We ran LDA on Cu2SnSb (space group R3m, No. 160) (on the lattice of Au2SnSb) (remark: doubtful: a control may not isolate what it is meant to, or may not be quite as described) and found that its electronic DOS in a window of about ±0.2 eV centered on the Fermi energy is 0.484 states/eV per atom and its average electron speed at the Fermi level is 6.579 10⁵ m/s.

As measured, unstrained Mn3Ge (Pm-3m) has an ordered moment of 0.87 μB (powder, for Mn, saturation magnetisation per Mn). When L12 Mn3Ge (-2% biaxial strain in the (001) plane) is calculated with optB86b-vdW, the electronic DOS in a window of about ±0.2 eV centered on the Fermi energy is 1.121 states/eV per atom, the average electron speed at the Fermi level is 1.916 10⁵ m/s, the degree of spin polarisation around EF is 52.92 %, the maximum local spin moment is 1.707 μ_B, the strain energy per atom is 4.055 meV per atom and the average in-plane normal stress (+ tensile, − compressive) is -3.319 GPa.

We ran r2SCAN+SOC on NbWSiC3 (space group P3m1) (-1.6% biaxial strain in the (10-10) plane) and found that its electronic DOS in a window of about ±0.2 eV centered on the Fermi energy is 0.396 states/eV per atom, its strain energy per atom is 9.212 meV per atom and its average in-plane normal stress (+ tensile, − compressive) is -7.510 GPa.

When Mg2NiAu (space group Fm-3m, No. 225) is calculated with r2SCAN, the electronic DOS in a window of about ±0.2 eV centered on the Fermi energy is 0.414 states/eV per atom, the average electron speed at the Fermi level is 8.339 10⁵ m/s, the unscreened plasma energy averaged over polarisation directions is 7.321 eV and the direction-averaged ρλ is 8.210 10⁻¹⁶ Ω m².